First-principles data

| Crystal | Space group | System | lab value | Theory | Remark | Result |
|---|---|---|---|---|---|---|
| PdSn4 | Ccce | - | - | AM05 | doubtful | density of states within about 0.2 eV of the Fermi level 0.419 states/eV per atom |
| TaV3B4 | P-1 | - | - | DFT-r2SCAN | - | density 8.132 g/cm³; mean distance to the nearest neighbour 2.024 Å; lattice constant a 5.322 Å; lattice constant b 5.338 Å; lattice constant c 6.219 Å |
| LiLaTi2O6 | Amm2 | - | - | mBJ | doubtful | hole mass (harmonic mean over directions) 1.520 m_e |
| Cs2BaPb2Te4 | C2/m | +1.2% shear strain between [001] and [010] | - | DFT-HSE06 | - | calculated smallest direct gap 1.430 eV; hole mass (harmonic mean over directions) 0.958 m_e; energy relative to the unstrained cell 0.113 meV/atom; shear stress 0.067 GPa |
| CsDyO2 | R-3m | - | - | PBEsol+SOC | - | calculated band gap 0.00 eV |
| SrCaMg4O6 | C2/m | - | - | DFT-HSE06 | - | shortest distance from Ca to its first shell of neighbours 2.629 Å; longest distance from Ca to its first shell of neighbours 2.632 Å |
| Ni2CuSn | Fm-3m | - | - | PBEsol+DMFT | - | largest lasting moment of a d shell in the paramagnet 0.059 μB; largest instantaneous moment of a d shell 0.932 μB; mass enhancement of the quasiparticles 1.269 |
| MgLa3O | Pm-3m | under 2 GPa pressure | - | DFT (LDA) | - | density of states within about 0.2 eV of the Fermi level 0.779 states/eV per atom |
| Ga3PAsSb | P3m1 | P3m1 configuration, 25% heteroatomic pairs | - | PET-MAD-S 1.6 (machine-learned potential) | - | bulk modulus 61 GPa |
| InGaAl4N2P4 | Cm | - | - | SCAN+rVV10 | doubtful: it includes the strain energy of another functional's geometry | energy of formation -0.69 eV per atom |
| MgLuPd4In2 | R-3m | - | - | DFT-PBEsol | - | volume 17.3 Å³ per atom |
| TiP2O6F2 | P-3 | - | - | SevenNet-0+D3(BJ) (machine-learned potential) | - | bulk modulus 25 GPa |
| Sc2Mn3Fe | P63/mmc | - | - | DFT-r2SCAN | doubtful | volume 14.1 Å³ per atom |
| Li7TaO6 | R3 | ε_biax = +0.5% in the (10-10) plane | - | DFT-HSE06 | doubtful | mean electron mass 2.41 electron masses |
| LiO | Cmce | - | LiO (P63/mmc): optical gap 3.0 eV (powder, 295 K, UV/Vis diffuse reflectance) | DD-r2SCANH | - | calculated band gap 7.71 eV |
| K2TiBr4I2 | C2/m | - | - | DFT-r2SCAN | - | volume 34.9 Å³ per atom |